Calculated properties

CsTiSe2 (C2/c) (-3% biaxial strain in the (100) plane, other dimensions held) was studied in PBEsol, where its largest local magnetic moment (spin contribution) equals 0.812 μ_B, its energy difference ΔE with respect to the unstrained lattice equals 10.42 meV per atom and its half-trace of the in-plane stress tensor (compression negative) equals -1.631 GPa. DyHO2 (P21/m) was studied in r²SCAN, where its largest local magnetic moment (spin contribution) equals 4.849 μ_B. When it is measured, the ordered moment is 9.4 μB (monoclinic, for Dy, 4.2 K). NiLi₂Mn₂O₆ (R3) was studied in HSE06, where its largest local magnetic moment (spin contribution) equals 2.957 μ_B. Within r²SCAN+rVV10, Mg₂MnCl₆ (C2/m) (antiferromagnetic order between adjacent (110) planes) is found to have a largest local magnetic moment (spin contribution) of 4.514 μ_B and a ΔE vs. FM start of -2.08 meV per Mn atom. Cs₃MnO₄ (I4̄2m) (same cell size and shape as Cs₃ReO₄) was studied in mTASK, where its largest local magnetic moment (spin contribution) equals 2.003 μ_B. Y3CoAlS7 (P63) was studied in HLE16, where its largest local magnetic moment (spin contribution) equals 2.221 μ_B. Within PBEsol, Ba₃NiO₄ (R3̄c) (-0.5% (0001) biaxial strain) is found to have a largest local magnetic moment (spin contribution) of 1.242 μ_B, an energy difference ΔE with respect to the unstrained lattice of 0.576 meV per atom and a half-trace of the in-plane stress tensor (compression negative) of -0.898 GPa. Within HSE06, RuNb₃CrN₅ (Imm2) is found to have a largest local magnetic moment (spin contribution) of 2.945 μ_B. Within PBEsol+SOC, SrMnSeO₆ (P312) (same cell size and shape as SrMnSO₆) is found to have a largest local magnetic moment (spin contribution) of 2.575 μ_B and a maximum on-site orbital magnetic moment (absolute value) of 0.018 μ_B. Within MGGAC, CuCoF₄ (Immm) is found to have a largest local magnetic moment (spin contribution) of 2.871 μ_B. NaCrHfTe₄ (Cm) (ferromagnetic) was studied in PBEsol, where its largest local magnetic moment (spin contribution) equals 2.992 μ_B. Within LDA, NiPS3 (C2/m) is found to have a largest local magnetic moment (spin contribution) of 0.982 μ_B. Experimentally, it has an ordered moment of 1.05 μB (monoclinic layered honeycomb, for Ni, quoted from earlier experiment). MnNiTe (R3m) (same cell size and shape as MnPdTe) was studied in PBEsol, where its largest local magnetic moment (spin contribution) equals 4.041 μ_B. MnSnGe (I4mm) was studied in HSEsol, where its largest local magnetic moment (spin contribution) equals 3.867 μ_B. PbMnZnF₆ (P312) was studied in LDA+U, where its largest local magnetic moment (spin contribution) equals 4.661 μ_B. MnHgTe₂ (R3̄m) (↑↑↓↓ spin order) was studied in HSE06, where its largest local magnetic moment (spin contribution) equals 3.904 μ_B. Within r²SCAN, La3FeInS7 (P63) (remark: not the ground state) is found to have a largest local magnetic moment (spin contribution) of 3.474 μ_B. hexagonal gadolinium(III) oxide (P3̄m1) (strained +5.4% in shear between [112̄0] and [11̄00]) was studied in HSE06, where its largest local magnetic moment (spin contribution) equals 6.844 μ_B. Within PBEsol, Mg₂MnWO₆ (P2₁/c) (ferromagnetic) is found to have a largest local magnetic moment (spin contribution) of 4.212 μ_B. Within PBE, Hf2ZrCo2Ga6 (Pmmn) is found to have a largest local magnetic moment (spin contribution) of 0.680 μ_B. Na₂ScTiO₄ (P2/m) was studied in HSE06, where its largest local magnetic moment (spin contribution) equals 0.863 μ_B. NpO₂F₂ (neptunyl(VI) fluoride) (R3̄m) (+3% axial strain along [112̄0] at fixed cross-section) was studied in rVV10, where its largest local magnetic moment (spin contribution) equals 0.785 μ_B, its energy difference ΔE with respect to the unstrained lattice equals 6.753 meV per atom and its uniaxial normal stress (compression negative) equals 4.474 GPa. Ag₂MnGaSe₄ (Ama2) was studied in HSE06, where its largest local magnetic moment (spin contribution) equals 4.394 μ_B. Within PBEsol, LiCrTe₂ (P3̄m1) (two-up, one-down spin sequence) is found to have a largest local magnetic moment (spin contribution) of 3.020 μ_B and a magnetic energy difference ΔE vs. the FM-start calculation of -1.972 meV per Cr atom. When LiCrTe2 (P-3m1) is measured, the ordered moment is 3.09 μB (for Cr, 1.8 K, neutron powder diffraction). Within LDA, Mg₆MnO₈ (Fm3̄m) (+1% axial strain along [001] at fixed cross-section) is found to have a largest local magnetic moment (spin contribution) of 2.660 μ_B. AuCoCl3 (Cmc21) was studied in PBEsol, where its largest local magnetic moment (spin contribution) equals 2.342 μ_B. Cr4PdAlS8 (F-43m) (spins tetrahedral) was studied in LDA, where its largest local magnetic moment (spin contribution) equals 2.320 μ_B and its magnetic energy difference ΔE vs. the FM-start calculation equals 39.23 meV per Cr atom. Np3Te4 (I-43d) was studied in HISS, where its largest local magnetic moment (spin contribution) equals 3.934 μ_B. Within HSE06, VMo₄S₄Se₆ (P3m1) is found to have a largest local magnetic moment (spin contribution) of 1.230 μ_B. Within mBJ, rhodochrosite (MnCO3) (R-3c) is found to have a largest local magnetic moment (spin contribution) of 4.600 μ_B. Measurements on it find an ordered moment of 5 μB (calcite, for Mn). BaVI4 (P2/m) (spins 120° spiral) was studied in rev-vdW-DF2, where its largest local magnetic moment (spin contribution) equals 2.619 μ_B and its relative energy (FM start = 0) equals -1.247 meV per V atom. K₂MnFeC₆N₆ (Fm3̄m) was studied in mBEEF, where its largest local magnetic moment (spin contribution) equals 4.531 μ_B.